Simulation summary

hexagonal AgCuAl$_2$ (space group P$\bar{6}$m2) ((0001)-plane biaxial strain: -0.5%) was studied in PET-MAD-S 1.6 (machine-learned potential), where its V/N equals 14.9 Å^3/atom.

Within GGA-PBEsol, Pd3Bi2S2 (space group R-3m) is found to have a V/N of 20.2 Å^3/atom.

Within r²SCAN+rVV10, trigonal WTiS$_2$Se$_2$ (space group P3m1) (P = 6 GPa) is found to have a V/N of 18.1 Å^3/atom.

rhombohedral SnGe$_5$N$_8$ (space group R$\bar{3}$m) (P = 4 GPa) was studied in DFT-LDA, where its V/N equals 10.1 Å^3/atom.

orthorhombic Sc$_5$In$_2$N$_7$ (space group Immm) (Immm-ordered, unlike-pair fraction 43%) was studied in PET-MAD-S 1.6 (machine-learned potential), where its V/N equals 11.7 Å^3/atom.

Within GGA-PBEsol, trigonal Sc$_5$InN$_6$ (space group P$\bar{3}$m1) is found to have a V/N of 11.4 Å^3/atom.

Within MACE-MPA-0 (machine-learned potential), cubic CaSi (calcium monosilicide) (space group F$\bar{4}$3m) is found to have a V/N of 45.1 Å^3/atom. Measurements on CaSi (Cmcm) find a volume of 24.22 Å³/atom (diffraction).

Within GGA-PBEsol, AlGa2N3 (space group Imm2) is found to have a V/N of 11.1 Å^3/atom.

Within GGA-PBEsol, In4PAs3 (space group Pmm2) is found to have a V/N of 27.5 Å^3/atom.

monoclinic Ge$_6$TeSe$_5$ (space group Cm) (under uniaxial strain of +1.2% in the [001] direction) was studied in MACE-MPA-0 (machine-learned potential), where its V/N equals 24.5 Å^3/atom.

In2AlSbAs2 (space group P3m1) (+0.8% biaxial strain in the (0001) plane) was studied in GGA-PBEsol, where its V/N equals 28.7 Å^3/atom.

Fe3Si (space group Pm-3m) was studied in GGA-PBEsol, where its V/N equals 11.1 Å^3/atom. When Fe3Si (Fm-3m) is measured, the volume is 11.34 Å³/atom (diffraction).

Au4PdIn2Sn (space group Pmm2) was studied in PET-OMat-S (machine-learned potential), where its V/N equals 20.8 Å^3/atom.

Se (space group P3121) was studied in DFT-LDA, where its V/N equals 23.0 Å^3/atom. Measurements on Se (P3121) find a volume of 26.10 Å³/atom (diffraction).

tetragonal GaBP$_2$ (space group P$\bar{4}$m2) (Pmm2-ordered, unlike-pair fraction 67%) was studied in GGA-PBE, where its V/N equals 15.9 Å^3/atom.

orthorhombic HfGeO$_4$ (hafnium germanate) (space group Cmmm) (under uniaxial strain of -0.75% in the [010] direction) was studied in MACE-MPA-0 (machine-learned potential), where its V/N equals 11.1 Å^3/atom. As measured, unstrained HfGeO4 (I41/a) has a volume of 10.34 Å³/atom (diffraction).

rutile-type calcium dibromide was studied in MACE-MPA-0 (machine-learned potential), where its V/N equals 34.7 Å^3/atom. Experiment gives CaBr2 (Pnnm) a volume of 32.74 Å³/atom (diffraction).

Within MACE-MPA-0 (machine-learned potential), rhombohedral CoCu (space group R$\bar{3}$m) (under uniaxial strain of -1.5% in the [11$\bar{2}$0] direction) is found to have a V/N of 11.4 Å^3/atom.

Ti3C2Si (space group P63/mmc) (-1.6% biaxial strain in the (0001) plane) was studied in GGA-PBE, where its V/N equals 11.8 Å^3/atom. Measurements on unstrained Ti3C2Si (P63/mmc) find a volume of 12.06 Å³/atom (diffraction).

orthorhombic BaSrZr$_2$O$_6$ (space group Imm2) (under uniaxial strain of +1.2% in the [001] direction) was studied in r²SCAN, where its V/N equals 14.5 Å^3/atom.

InGaAsSb (space group R3m) (-2% biaxial strain in the (0001) plane) was studied in DFT-LDA, where its V/N equals 27.1 Å^3/atom.

Within CHGNet 0.3.0 (machine-learned potential), Hf4TiN5 (space group I4/mmm) (+1% biaxial strain in the (001) plane) is found to have a V/N of 11.4 Å^3/atom.

GaInN2 (space group P3m1) (at 0.5 GPa) was studied in GGA-PBE, where its V/N equals 13.9 Å^3/atom.

cubic Zr$_3$SnO$_8$ (space group Pm$\bar{3}$m) was studied in MACE-MPA-0 (machine-learned potential), where its V/N equals 11.4 Å^3/atom.